ordered Ge0.25Si0.75 [P3m1] (-1.6% uniaxial strain along [0001]) was studied in MACE-MPA-0 (machine-learned potential), where its lowest Γ-point phonon frequency excluding acoustic modes (imaginary reported as negative) equals 114.0 cm^-1.
Within GW (G0W0 from PBE), BN [P-6m2] is found to have a computed lowest direct band-gap energy E_dir of 5.906 eV. Experiment gives BN (hexagonal (layered), P63/mmc) a smallest direct gap of 6.42 eV (film, 300 K, photocurrent excitation spectroscopy).
Fe [I4/mmm] was studied in LDA (remark: doubtful), where its electronic DOS in a window of about ±0.4 eV centered on the Fermi energy equals 1.559 states/eV per atom and its maximum local spin moment equals 0.001 μB. As measured, Fe (fcc, Fm-3m) has an ordered moment of 0.7 μB (for Fe, metastable fcc phase).
SrYMg4 [P63mc] was studied in PBEsol, where its volume per atom equals 27.6 Å3/atom.